Simulation summary

Compound & Symmetry & Method & Bulk modulus B0 [GPa] & measured \\
\hline
Y₄C₃ & I4̄3d & r2SCAN meta-GGA & 81 & - \\
Sc₃Ru₂Ge & P4/mmm & r2SCAN meta-GGA & 132 & - \\
NiCo2F6 & P42/mnm & r2SCAN+U & 119 & - \\
Tl₂Ag₃(PO₄)₃ & C2/c & r2SCAN meta-GGA & 84 & - \\
Rb₃Al₂H₉ & P6₃/mmc & r2SCAN meta-GGA & 17 & - \\
CaFeIrSi₂ & I4̄m2 & r2SCAN meta-GGA & 123 & - \\
AgCo5S8 & F-43m & r2SCAN meta-GGA & 110 & - \\
Cs2NiF5 & P4/mmm & r2SCAN+U & 26 & - \\
Sr₄Pd₂Ga₃ & C2/m & r2SCAN meta-GGA & 37 & - \\
ordered Hf₁.₅Zr₀.₅Cu & P4mm & r2SCAN meta-GGA & 124 & - \\
SrPtV₂O₈ & P3̄m1 & r2SCAN meta-GGA & 84 & - \\
TbB₄ & P4/mbm & r2SCAN meta-GGA & 186 & bulk modulus = 176.1 GPa (powder, 295 K, diamond-cell XRD to 10 GPa) \\
Mg₄RuIrSi₂ & P6̄m2 & r2SCAN meta-GGA & 106 & - \\
Cs₂BeCl₄ & Pnma & r2SCAN+rVV10 & 18 & - \\
La3SbTe2 & P-3m1 & r2SCAN+rVV10 & 60 & - \\
Zr₅Mn₄In & P4/mmm & r2SCAN meta-GGA & 84 & - \\